Computed values

In the lab, ZnSe (P63mc) shows a volume of 22.39 Å³/atom (diffraction). When wurtzite zinc(II) selenide in P6$_3$mc is calculated with DFT (PBEsol), the V/N is 22.4 Å^3/atom.